Crystal; Symmetry; Case; Theory; Remark; Result; observed
half-Heusler MnPtSb; -; (1 1 0)-oriented surface, slab thickness = 4.4 Å; BLYP; -; net magnetic moment 1.4 μB/atom; -
PbAs2O6; P-31m, no. 162; (11-20)-oriented surface, slab thickness = 5.0 Å; GGA-PBE; -; calculated smallest direct gap 3.445 eV; -
MgCd2Zn3O6; C2; neutral Cd interstitial, 36-atom cell, from the pure elements; GGA-PBE; -; formation energy 2.5 eV; -
HfTiN; Cmmm, no. 65; (1 0 0)-oriented surface, slab thickness = 13.9 Å; r²SCAN; -; work function 3.6 eV; -
Sr7Mg; P-6m2; -; PET-OMat-S (machine-learned potential); -; "shear modulus (Hill average) 4.75 GPa; Young's modulus (Hill average) 12.59 GPa; highest zone-centre vibration of the computed cell 108.2 cm⁻¹; energy of mixing from Sr and Mg in the P63/mmc structure 40.25 meV/atom; Poisson's ratio (Hill average) 0.326; longitudinal speed of sound in a polycrystal 2.636 km/s"; -
delafossite AgAlO2; R-3m, no. 166; -; r2SCAN+rVV10; -; "calculated widest gap near the Fermi level 1.850 eV; calculated gap between filled and empty levels 1.850 eV"; optical gap = 3.6 eV (powder, diffuse reflectance)
SrCu2O3; Cmmm, no. 65; (1 0 0)-oriented surface, slab thickness = 8.0 Å; revPBE; doubtful: it includes the strain energy of another functional's geometry; surface energy 0.5 J/m2; -
PbCdTe2; R-3m, no. 166; (11-20)-oriented surface, slab thickness = 6.6 Å; GGA-PBEsol; -; surface energy 0.4 J/m2; -